crystal; space group; case; method; remark; result; observed
Au₃AgSn₃; Cm; -1% biaxial strain in the (100) plane; LDA; -; near-Fermi-level density of states (DOS, window half-width ≈ 0.2 eV) 0.379 states/eV per atom; -
Co₂NiGa; P4/mmm; -; HSEsol; -; "near-Fermi-level density of states (DOS, window half-width ≈ 0.2 eV) 0.276 states/eV per atom; DOS spin polarization near E_F -5.37 %; largest local magnetic moment (spin contribution) 2.131 μ_B"; -
Rh₃IrAl₄; P4/mmm; -; HISS+SOC; -; near-Fermi-level density of states (DOS, window half-width ≈ 0.2 eV) 0.146 states/eV per atom; -
C40 TiSi₂; -; +2% biaxial strain in the (10-10) plane, other dimensions held; HISS; -; "near-Fermi-level density of states (DOS, window half-width ≈ 0.2 eV) 0.294 states/eV per atom; strain energy 15.05 meV per atom; direction-averaged in-plane stress σ_ip (positive for tension) 8.458 GPa"; -
CoGeO₂; Cm; -; rev-vdW-DF2; not the ground state; "near-Fermi-level density of states (DOS, window half-width ≈ 0.2 eV) 0.298 states/eV per atom; largest local magnetic moment (spin contribution) 0.886 μ_B"; -
BaLaTi₂C₅; P4/mmm; -; SCAN; -; near-Fermi-level density of states (DOS, window half-width ≈ 0.2 eV) 0.425 states/eV per atom; -
Fe₇Co; Fm-3m; -; r2SCAN+rVV10; doubtful: the average over energy may be far from the value at the Fermi level itself, and can even change the other way; near-Fermi-level density of states (DOS, window half-width ≈ 0.2 eV) 0.852 states/eV per atom; -
MgZrBi; P4/nmm; -; LDA; -; near-Fermi-level density of states (DOS, window half-width ≈ 0.2 eV) 0.315 states/eV per atom; -
VSi; P2₁3; -; PBEsol+SOC; -; near-Fermi-level density of states (DOS, window half-width ≈ 0.2 eV) 0.501 states/eV per atom; -
Zr3TiN; Pm-3m; -; N12; -; near-Fermi-level density of states (DOS, window half-width ≈ 0.2 eV) 1.001 states/eV per atom; -
TaWMo2C4; P3m1; at 4.5 GPa; r²SCAN; -; near-Fermi-level density of states (DOS, window half-width ≈ 0.2 eV) 0.321 states/eV per atom; -
Sc2HfIn; P4/mmm; -; LDA; -; "near-Fermi-level density of states (DOS, window half-width ≈ 0.2 eV) 0.945 states/eV per atom; mean carrier speed at the Fermi energy 3.054 10⁵ m/s"; -
Sn₂Te₃; R-3m; +3.6% biaxial strain in the (0001) plane; LDA; -; "near-Fermi-level density of states (DOS, window half-width ≈ 0.2 eV) 0.538 states/eV per atom; direction-averaged in-plane stress σ_ip (positive for tension) 1.077 GPa"; -
HfTa₄; Fmmm; on the lattice of TiTa4; rMS-RPBEl; -; near-Fermi-level density of states (DOS, window half-width ≈ 0.2 eV) 1.399 states/eV per atom; -
HgGaSSe; P63mc; -; vdW-DF-cx; -; near-Fermi-level density of states (DOS, window half-width ≈ 0.2 eV) 0.445 states/eV per atom; -
Ta₆W; R-3; -; vdW-DF2; -; near-Fermi-level density of states (DOS, window half-width ≈ 0.2 eV) 1.142 states/eV per atom; -
YUO₄; P4/mmm; +1.6% biaxial strain in the (001) plane; HSE06; doubtful; "near-Fermi-level density of states (DOS, window half-width ≈ 0.2 eV) 0.118 states/eV per atom; DOS spin polarization near E_F 100 %"; -
α-Ti; -; +6.75% shear strain between [0001] and [11-20]; HSEsol; doubtful: the average over energy may be far from the value at the Fermi level itself, and can even change the other way; near-Fermi-level density of states (DOS, window half-width ≈ 0.2 eV) 0.590 states/eV per atom; -
famatinite-type Cu₃SbSe₄; -; -0.75% biaxial strain in the (110) plane; r²SCAN; -; "near-Fermi-level density of states (DOS, window half-width ≈ 0.2 eV) 0.251 states/eV per atom; strain energy 0.885 meV per atom; direction-averaged in-plane stress σ_ip (positive for tension) -0.760 GPa"; -
L10 FePt; P4/mmm; -; HSE03; -; "near-Fermi-level density of states (DOS, window half-width ≈ 0.2 eV) 0.399 states/eV per atom; DOS spin polarization near E_F -46.39 %; largest local magnetic moment (spin contribution) 3.367 μ_B"; ordered moment = 2.8 μB (for Fe, by neutron diffraction, on a bulk sample)
Cu₂Ni₃Sn₂; C2/m; -; SCAN; -; near-Fermi-level density of states (DOS, window half-width ≈ 0.2 eV) 0.559 states/eV per atom; -
HfTaSi3C5; Cm; -; PBEsol; -; near-Fermi-level density of states (DOS, window half-width ≈ 0.2 eV) 0.206 states/eV per atom; -
Ti₂Ta₅; R-3m; +2% uniaxial strain along [11-20], other dimensions held; PBEsol; -; "near-Fermi-level density of states (DOS, window half-width ≈ 0.2 eV) 1.677 states/eV per atom; strain energy 5.115 meV per atom; applied uniaxial stress (σ > 0 for tension) 4.750 GPa"; -
La2Sb; I4/mmm; +1.2% biaxial strain in the (001) plane; SCAN; -; near-Fermi-level density of states (DOS, window half-width ≈ 0.2 eV) 1.255 states/eV per atom; -
VPt3; I4/mmm; on the lattice of VRu3; r²SCAN; -; "near-Fermi-level density of states (DOS, window half-width ≈ 0.2 eV) 0.832 states/eV per atom; mean carrier speed at the Fermi energy 3.407 10⁵ m/s"; -
W3Mo3Ni2; P4mm; -; HSE12+SOC; -; near-Fermi-level density of states (DOS, window half-width ≈ 0.2 eV) 0.547 states/eV per atom; -
Mo6SnPb; Pm-3; -; PBEsol; -; near-Fermi-level density of states (DOS, window half-width ≈ 0.2 eV) 0.595 states/eV per atom; -
La₂Ru₃CoZn₄; P-4m2; -; PBEsol; -; "near-Fermi-level density of states (DOS, window half-width ≈ 0.2 eV) 1.155 states/eV per atom; largest local magnetic moment (spin contribution) 0.674 μ_B"; -
HfIr₅Al₄; P4/mmm; +2.25% uniaxial strain along [001], other dimensions held; HSE06; -; near-Fermi-level density of states (DOS, window half-width ≈ 0.2 eV) 0.121 states/eV per atom; -
Cu₂HgSnS₃Te; Cm; +1.8% shear strain between [001] and [010]; optB88-vdW; doubtful: the average over energy may be far from the value at the Fermi level itself, and can even change the other way; near-Fermi-level density of states (DOS, window half-width ≈ 0.2 eV) 0.043 states/eV per atom; -
CaCoIn₂; Cmcm; on the lattice of CaIrIn2; vdW-DF; -; near-Fermi-level density of states (DOS, window half-width ≈ 0.2 eV) 0.842 states/eV per atom; -
Co₆SiSb; P4/mmm; -; PBEsol; -; "near-Fermi-level density of states (DOS, window half-width ≈ 0.2 eV) 1.414 states/eV per atom; DOS spin polarization near E_F -34.01 %; largest local magnetic moment (spin contribution) 0.588 μ_B; magnetocrystalline anisotropy energy (MAE, easy axis positive) 0.016 meV per atom; magneto-crystalline anisotropy energy (MAE) per volume (positive values favour an easy axis) 0.226 MJ/m³; orbital moment m_orb of the most strongly magnetic element 0.015 μ_B"; -